SevenNet-0 (machine-learned potential) run on KLiTe [P-6m2] finished: mean atomic volume = 31.5 Å^3/atom; vs experiment: KLiTe (P4/nmm): volume 30.12 Å³/atom (diffraction)